Computed values

At the HSE06 level, Ba2OSe (space group No. 129) (remark: doubtful: two programs disagree under PBEsol) shows a mean distance to the nearest neighbour of 2.729 Å and a lattice constant c of 9.727 Å.
According to r²SCAN, intermetallic FeCo3Ni2 (space group No. 65) has a density of states within about 0.2 eV of the Fermi level of 0.864 states/eV per atom, a spin polarisation near the Fermi level of -69.19 %, a shear modulus (Hill average) of 86.74 GPa, a Young's modulus (Hill average) of 228.3 GPa, a largest spin moment on one atom of 3.008 μB and a Poisson's ratio (Hill average) of 0.316.
At the PET-OMat-S (machine-learned potential) level, Mg3Cu2Hg2P4 (space group P-3m1) (remark: without LO-TO splitting) shows a highest zone-center phonon frequency of 256 cm⁻¹.
According to LDA, VMnAl2 (space group P4/mmm) (+1.5% biaxial strain in the (001) plane) has a volume of 13.0 Å³ per atom.
According to PET-OMat-S (machine-learned potential), NbWCr4 (space group Pmma) has a lowest optical phonon at the zone centre (negative if imaginary) of 91.36 cm⁻¹.
At the HSE06+D3 level, Ga4Te2SeS (space group Pm) (+2% uniaxial strain along [010], other dimensions held) shows a mean distance to the nearest neighbour of 2.469 Å, a shortest distance from S to its first shell of neighbours of 2.343 Å and a longest distance from S to its first shell of neighbours of 2.421 Å.
At the B1WC level, chalcopyrite CuGaTe2 (space group I-42d) shows a computed band gap of 1.24 eV. Experimentally, it has a band gap of 1.23 eV (chalcopyrite).
According to MS-PBEl, intermetallic TaNb2Mn3 (space group No. 139) (I4/mmm ordering, 67% unlike pairs) has a density of states within about 0.4 eV of the Fermi level of 0.324 states/eV per atom.
At the HSE06 level, ordered ZrSi0.5Ge0.5O4 (space group No. 119) shows a formation energy of -3.02 eV per atom.
At the PBEsol level, ordered Cs2Cd0.5Zn0.5Sn (space group No. 12) shows a lowest optical phonon at the zone centre (negative if imaginary) of 30.00 cm⁻¹.
At the PBEsol level, NaScS2 (sodium scandium sulfide) (space group No. 166) (ε_[11-20] = -1.5%, uniaxial) shows a lattice constant c of 19.73 Å, a density of 2.812 g/cm³, a mean distance to the nearest neighbour of 2.631 Å, a shortest distance from Na to its first shell of neighbours of 2.829 Å, a longest distance from Na to its first shell of neighbours of 2.840 Å and a mean transverse strain of 0.368 %. In the lab, unstrained NaScS2 (R-3m) shows c = 19.744 Å (powder diffraction).
According to MACE-MPA-0 (machine-learned potential), intermetallic Hf2MoCd (space group No. 123) (in the unit cell of Hf2MoIn) has a shear modulus (Hill average) of 60.38 GPa, a Young's modulus (Hill average) of 156.7 GPa, an elastic constant C11 of 212.7 GPa, an elastic constant C12 of 81.72 GPa, an elastic constant C13 of 101.1 GPa and an elastic constant C33 of 172.3 GPa.
According to r2SCAN0, 2H-indium arsenide has a computed smallest direct gap of 1.470 eV. Experimentally, InAs (wurtzite, P63mc) has a band gap of 0.44 eV (nanostructure, 300 K, polarized photocurrent spectroscopy).
At the SevenNet-l3i5 (machine-learned potential) level, TaCaNO2 (space group No. 99) shows a bulk modulus of 102 GPa.
According to HSE06+D3, mercurous azide (HgN3) (space group No. 14) (external pressure of 1.5 GPa) has a lattice constant a of 3.569 Å, a lattice constant b of 12.43 Å, a lattice constant c of 6.199 Å, a density of 6.258 g/cm³, a mean distance to the nearest neighbour of 1.416 Å and a shortest distance from Hg to its first shell of neighbours of 2.173 Å. In the lab, HgN3 (P21/c) shows a = 3.579 Å (diffraction, on the paper's own axes).
At the HSE06 level, hafnia (HfO2) (space group No. 29) (ε_[001] = -2.25%, uniaxial) shows a volume of 11.0 Å³ per atom. Measurements on unstrained HfO2 (P21/c) find a volume of 11.53 Å³/atom (diffraction).
According to HSE06, alpha-PbO2-type silica has a density of 4.372 g/cm³, a mean distance to the nearest neighbour of 1.759 Å, a lattice constant a of 4.067 Å, a lattice constant b of 5.017 Å, a lattice constant c of 4.473 Å and a mean distance from the Si site to its 7 nearest neighbours of 1.911 Å. In the lab, SiO2 (Pbcn) shows a density of 4.3 g/cm³ (seifertite) and a = 4.099, b = 5.018, c = 4.547 Å (powder, on the paper's own axes).
At the r²SCAN level, TiVFeCo (space group F-43m) (+1.6% biaxial strain in the (001) plane) (remark: doubtful) shows a density of 6.867 g/cm³, a mean distance to the nearest neighbour of 2.560 Å, a shortest distance from V to its first shell of neighbours of 2.560 Å, a longest distance from V to its first shell of neighbours of 2.560 Å and a strain normal to the (001) plane of -0.954 %.
At the OFR2 level, intermetallic Fe5PtPdNi (space group No. 38) ((001) plane strained biaxially by +1%) shows a net magnetic moment of 1.89 μB per atom.
At the MS2 level, TiAlB4 (titanium aluminum boride) (space group No. 191) ((11-20) plane strained biaxially by +1.5%) shows a density of states within about 0.4 eV of the Fermi level of 0.210 states/eV per atom.
At the CAM-B3LYP level, CsVAs2O7 (space group C2) (+1.5% biaxial strain in the (010) plane) shows a largest spin moment on one atom of 1.862 μB.
According to LDA, intermetallic Mn5FePt2Ni8 (space group No. 2) has a net magnetic moment of 1.27 μB per atom.
At the PBEsol level, Pb3SnTe4 (lead tin telluride) (space group No. 12) (+1% biaxial strain parallel to (001), zero out-of-plane strain) (remark: doubtful) shows a hole mass (harmonic mean over directions) of 0.086 m_e.
According to PBEsol, ordered Sr2Zn0.5Cd0.5Si2OS6 (space group No. 81) (ε_[100] = +3%, uniaxial) (remark: doubtful) has a hole mass (harmonic mean over directions) of 1.452 m_e.
At the PBEsol+SOC level, Hf2MnCo3 (space group R-3m) shows a net magnetic moment of 0.42 μB per atom.
According to r²SCAN, LaCr4Se8 (lanthanum chromium selenide) (space group No. 166) (spin-polarized, FM) has a lattice constant a of 7.294 Å, a lattice constant c of 20.72 Å, a density of 5.108 g/cm³ and a mean distance to the nearest neighbour of 2.552 Å.
At the SevenNet-l3i5 (machine-learned potential) level, Ca2TiSe4 (calcium titanium selenide) (space group No. 65) shows a volume of 27.9 Å³ per atom.
According to r²SCAN, GaIn5P5As (space group No. 156) has a computed smallest direct gap of 0.517 eV.
At the HSE06+D3 level, nitrogen (N) (space group No. 15) shows a shortest distance from N to its first shell of neighbours of 1.102 Å and a longest distance from N to its first shell of neighbours of 1.102 Å.
According to BEEF-vdW, PtReS2Se2 (space group No. 8) (remark: doubtful: it includes the strain energy of another functional's geometry) has a formation energy of -0.12 eV per atom.
According to MACE-MPA-0 (machine-learned potential), WNb3Si2C6 (space group No. 156) has a volume of 12.7 Å³ per atom.
At the r²SCAN level, SrLaRu2Ge2 (strontium lanthanum ruthenium germanide) (space group No. 99) (under +4.5% shear between [100] and [001]) shows a mean distance to the nearest neighbour of 2.689 Å, a shortest distance from Ru to its first shell of neighbours of 2.489 Å and a longest distance from Ru to its first shell of neighbours of 2.518 Å.